Calculations on a Ga dopant on a Ge site in GeSSe (Cc) (Ga doping level: 8.33%) with DFT-PBE yield a lattice constant a of 8.297 angstrom, a lattice constant b of 8.257 angstrom, a unit cell dimension c of 6.185 angstrom, an average of the 4 shortest interatomic distances from the doping site of 2.384 angstrom and a volume change per atom of -1.321 %. With DFT-PBEsol, we obtain for an As dopant on a S site in ordered PbS0.25Se0.75 (P4/mmm) (sublattice concentration 1/4) a lattice constant a of 4.271 angstrom, a unit cell dimension c of 12.09 angstrom, an average of the 6 shortest interatomic distances from the doping site of 2.977 angstrom and a volume change per atom of -0.338 %. Calculations on NaMgAs (P4/nmm) with DFT-PBEsol yield a lattice constant a of 4.378 angstrom, a unit cell dimension c of 7.120 angstrom, a density of 2.974 g cm⁻³, an avg. NN distance rNN of 2.775 angstrom and a smallest interatomic separation of 2.683 angstrom. Measurements on it find a = 4.417, c = 7.13 Å (diffraction). Calculations on MgCrO4 (I41/amd) with DFT-r2SCAN yield a lattice constant a of 6.637 angstrom, a unit cell dimension c of 6.130 angstrom, a density of 3.451 g cm⁻³, an avg. NN distance rNN of 1.724 angstrom and a smallest interatomic separation of 1.654 angstrom. Calculations on a Sn dopant on an In site in ZnInAlS4 (R3m) (sublattice concentration 1/4) with DFT-PBE yield a lattice constant a of 3.966 angstrom, a unit cell dimension c of 32.53 angstrom, an average of the 6 shortest interatomic distances from the doping site of 2.739 angstrom and a volume change per atom of 0.763 %. Calculations on In2GaN3 (P3m1) with DFT (LDA) yield a lattice constant a of 3.386 angstrom and a unit cell dimension c of 16.62 angstrom. With DFT-PBEsol, we obtain for an Al dopant on a Zn site in ordered Mg0.5Zn0.5Te (R3m) (sublattice concentration 1/7) a lattice constant a of 4.453 angstrom, a unit cell dimension c of 21.71 angstrom, an average of the 4 shortest interatomic distances from the doping site of 2.743 angstrom and a volume change per atom of 1.468 %. Calculations on Sb substituting for Ge in CeCu2Ge2 (I4/mmm) (1 in 10) with DFT-PBE yield a lattice constant a of 4.189 angstrom, a unit cell dimension c of 10.34 angstrom, an average of the 5 shortest interatomic distances from the doping site of 2.647 angstrom and a volume change per atom of 2.427 %. With DFT-PBEsol, we obtain for Ga3P2Sb (P3m1) a lattice constant a of 4.001 angstrom, a unit cell dimension c of 9.845 angstrom, a density of 4.781 g cm⁻³, an avg. NN distance rNN of 2.396 angstrom and a smallest interatomic separation of 2.341 angstrom. With DFT-r2SCAN, we obtain for Hf4CN2 (I4/mmm) a lattice constant a of 4.533 angstrom and a unit cell dimension c of 9.237 angstrom. With DFT-PBEsol, we obtain for HfC (P63mc) a lattice constant a of 3.755 angstrom and a unit cell dimension c of 9.250 angstrom. Calculations on GaAl2P3 (P3m1) with DFT-PBE yield a lattice constant a of 3.894 angstrom, a unit cell dimension c of 9.532 angstrom, a density of 2.874 g cm⁻³, an avg. NN distance rNN of 2.382 angstrom and a smallest interatomic separation of 2.380 angstrom. With DFT-PBE, we obtain for InGaO3 (R32) a lattice constant a of 5.330 angstrom and a unit cell dimension c of 14.08 angstrom. With DFT-PBE, we obtain for alpha-Zn3P2 (P42/nmc) a lattice constant a of 8.121 angstrom and a unit cell dimension c of 11.43 angstrom. Experiment gives Zn3P2 (P42/nmc) a = 8.097, c = 11.45 Å (tetragonal). With DFT-PBE, we obtain for Ge substituting for B in B2S2Te (I41md) (1 in 12) a lattice constant a of 6.339 angstrom, a unit cell dimension c of 9.043 angstrom, an average of the 3 shortest interatomic distances from the doping site of 2.465 angstrom and a volume change per atom of 6.293 %. With DFT-PBEsol, we obtain for an O dopant on a N site (next to 2 Al and 4 Ga) in Al2GaN3 (I4/mmm) (sublattice concentration 1/15) a lattice constant a of 2.909 angstrom, a unit cell dimension c of 12.53 angstrom, an average of the 6 shortest interatomic distances from the doping site of 2.127 angstrom and a volume change per atom of 1.878 %.